## Ti2CuSb3 in P-4m2
GGA-PBEsol results
atomic volume: 19.1 A^3/atom
measured: volume 22.18 Å³/atom (diffraction)

## double perovskite MoNiBa2O6
r²SCAN results
density: 6.69 g/cm^3
energy relative to competing phases: -24 meV per atom
cohesion energy: 5.66 eV atom⁻¹

## monoclinic CrAgF4 in P21/c, monoclinic
HSE06 results
E_form: -2.42 eV atom⁻¹

## β-GeS2 in P21/c, monoclinic, tungsten at the germanium position
r2SCAN+rVV10, against HSE06's band edges results
donor ionization energy ΔED from the conduction band edge: 1.84 eV
EA − EV: 2.42 eV
trap depth of the deepest defect level, relative to the nearest band edge: 1.63 eV

## orthorhombic InPdSr in Pnma, orthorhombic
r2SCAN+rVV10 results
E_form: -0.71 eV atom⁻¹

## triclinic Ga2SeS5 in P1, triclinic, (1-21) slab
r2SCAN+rVV10 results
surface energy γ: 0.26 J m⁻²

## triclinic Cu3Tb8Te16 in P1, triclinic
r2SCAN+rVV10 results
atomic volume: 28.4 A^3/atom

## orthorhombic CeSr2O4 in Pbam, orthorhombic
derived from HSE06, and from the study of self-trapping (r2SCAN+rVV10, with the carrier's self-interaction removed), with any spin-orbit correction results
calculated bandgap with any SOC correction, minus the depth of the hole polaron level: 3.11 eV